Simulation summary

With WC, we obtain for Fe4Ni (#69) (+1% (001) biaxial strain) a magnetic moment per atom of 2.01 Bohr magnetons per atom. Experimentally, unstrained Fe0.8Ni0.2 (alloy) has a saturation moment per atom of 2.22 μB.
With PBE, we obtain for W3FeNi2B (#227) a magnetic moment per atom of 0.20 Bohr magnetons per atom.
Calculations on MnFeCo2Ni4 (Pmm2) with PBE yield a magnetic moment per atom of 1.45 Bohr magnetons per atom.
Calculations on TaTi2NbO8 (Pmmm) with r2SCAN yield a magnetic moment per atom of 0.14 Bohr magnetons per atom.
Calculations on Bi2Ti2Cr2O11 (#12) with r2SCAN yield a magnetic moment per atom of 0.23 Bohr magnetons per atom.
Calculations on Bi2AlFeO6 (R3) (-3% uniaxial strain along [0001]) with HSEsol (remark: not the ground state) yield a magnetic moment per atom of 0.50 Bohr magnetons per atom.
Calculations on CoNiF4 (#65) (+2.4% (001) biaxial strain) with mBJ yield a magnetic moment per atom of 0.17 Bohr magnetons per atom.
With r2SCAN, we obtain for NaNiVO4 (Cmcm) a magnetic moment per atom of 0.00 Bohr magnetons per atom.
Calculations on rutile VO2 with PBEsol yield a magnetic moment per atom of 0.33 Bohr magnetons per atom.
Calculations on EuPdIn (#62) with PBE+U yield a magnetic moment per atom of 2.38 Bohr magnetons per atom.
With r2SCAN+rVV10, we obtain for ReW3Se4Te4 (#156) a magnetic moment per atom of 0.08 Bohr magnetons per atom.
Calculations on MnFePd (#107) with PBEsol yield a magnetic moment per atom of 0.00 Bohr magnetons per atom.
With PBEsol, we obtain for Sr2TiRuO6 (#123) (at 6 GPa) (remark: doubtful) a magnetic moment per atom of 0.05 Bohr magnetons per atom.
With PBEsol, we obtain for La2FeAlO6 (#123) (at 3 GPa) a magnetic moment per atom of 0.25 Bohr magnetons per atom.
With LDA, we obtain for rock salt CeSb (-1% (001) biaxial strain) a magnetic moment per atom of 0.51 Bohr magnetons per atom. When unstrained CeSb (field-aligned paramagnetic phase above the 1/3 plateau, Fm-3m) is measured, the saturation moment per atom is 1 μB (single crystal, SQUID magnetometry).
Calculations on CoMnAs2 (#31) (at 16 GPa) with PBE yield a magnetic moment per atom of 0.21 Bohr magnetons per atom.
Calculations on Sr2ZrMnO6 (#123) with PBE (remark: not the ground state) yield a magnetic moment per atom of 0.30 Bohr magnetons per atom.
With r2SCAN, we obtain for RhCo2 (#164) (+2% (0001) biaxial strain) a magnetic moment per atom of 1.42 Bohr magnetons per atom.
Calculations on Gd3CoAu2Cu3 (#148) with PBE+U yield a magnetic moment per atom of 2.32 Bohr magnetons per atom.
With PBE, we obtain for CoPtCu2 (#10) a magnetic moment per atom of 0.46 Bohr magnetons per atom.
Calculations on ilmenite-type MnGeO3 (R-3) (-2.4% uniaxial strain along [0001]) with HSE06 yield a magnetic moment per atom of 0.00 Bohr magnetons per atom.
Calculations on Sr3CdIrO6 (#167) (+0.8% (0001) biaxial strain) with LDA yield a magnetic moment per atom of 0.07 Bohr magnetons per atom.
Calculations on RuIr2NbO8 (Cmm2) (+0.8% uniaxial strain along [001]) with PBE yield a magnetic moment per atom of 0.05 Bohr magnetons per atom.
With HSEsol, we obtain for InSbNi2O6 (R3) a magnetic moment per atom of 0.00 Bohr magnetons per atom.
Calculations on Ni2HfTiO6 (#146) with RPBE yield a magnetic moment per atom of 0.40 Bohr magnetons per atom.
With r2SCAN, we obtain for Cr3AsF12 (#229) a magnetic moment per atom of 0.19 Bohr magnetons per atom.
Calculations on LiNiO2 (#123) with WC yield a magnetic moment per atom of 0.00 Bohr magnetons per atom.
With PBE+U, we obtain for Ag2ZnMnF7 (#74) a magnetic moment per atom of 0.36 Bohr magnetons per atom.
Calculations on MnFe4Ni5 (#10) with r2SCAN+rVV10 yield a magnetic moment per atom of 1.79 Bohr magnetons per atom.
With PBEsol, we obtain for SrMnO3 (#20) (+3% (001) biaxial strain) (remark: not the ground state) a magnetic moment per atom of 0.60 Bohr magnetons per atom.
Calculations on CuIn2SnO6 (#187) (at 5 GPa) with r2SCAN yield a magnetic moment per atom of 0.12 Bohr magnetons per atom.
Calculations on Ce2RuInO6 (#123) with LDA (remark: doubtful) yield a magnetic moment per atom of 0.12 Bohr magnetons per atom.